Simulation summary

With HSE06@PBE, we obtain for cubic GaP(110) surface (9.7 Å film) a computed band gap of 1.68 eV. In the lab, GaP (F-43m) shows a band gap of 2.2 eV (p-type).
With HSE, we obtain for the (11-20) surface of hexagonal-diamond Ge in P63/mmc (12.0 Å film, hydrogen-capped) a computed band gap of 1.49 eV.
With GGA-PBE, we obtain for the (0001) surface of Li2AuP in P63/mmc (11.7 Å film) a computed band gap of 0.00 eV.
Calculations on HfGeO4 in I41/a with r²SCAN yield a computed band gap of 4.96 eV.
With GGA-PBE, we obtain for ordered Ga₀.₅Al₀.₅Sb in R3m a computed band gap of 0.47 eV.
Calculations on ordered Mg₀.₆Zn₀.₄O(110) surface in I4/mmm (4.2 Å film) with B3LYP yield a computed band gap of 3.98 eV.
Calculations on ScInAl2O6 in R3 with DFT-LDA yield a computed band gap of 3.91 eV.
With GGA-PBE, we obtain for ordered Ge₀.₁₂₅Si₀.₈₇₅(010) surface in Cmm2 (9.5 Å film, hydrogen-capped) a computed band gap of 0.73 eV.
Calculations on Ti₃MoSi₂C₆(100) surface in C2 (4.8 Å film) with r²SCAN+D3(BJ) yield a computed band gap of 0.00 eV.
With HSE, we obtain for LiSbTe2 in P-421m a computed band gap of 0.00 eV.
Calculations on ordered KI₀.₅Cl₀.₅ in P4/mmm with r²SCAN yield a computed band gap of 4.94 eV.
With SCAN, we obtain for Ag₆AsPS₆ in R3 a computed band gap of 1.25 eV.
Calculations on ordered In₀.₇₅Al₀.₂₅P(112̄0) surface in P3m1 (10.2 Å film) with HSE06@PBE yield a computed band gap of 2.17 eV. Experiment gives In0.75Al0.25P (alloy, P63mc) a band gap of 2.05 eV (nanostructure, 300 K, cathodoluminescence).
With r²SCAN+D3(BJ)-ATM, we obtain for ordered Mg₀.₅Zn₀.₅O(112̄0) surface in R3̄m (7.5 Å film) a computed band gap of 1.24 eV. In the lab, Mg0.5Zn0.5O (alloy) shows a band gap of 4.5 eV (film).
Calculations on the (110) surface of zinc-blende BP in F-43m (16.0 Å film) with HSE yield a computed band gap of 1.16 eV. Measurements on bulk BP (adamantine, F-43m) find a band gap of 2.0 eV (300 K).
With r²SCAN, we obtain for GaAlNP in P222₁ a computed band gap of 0.00 eV.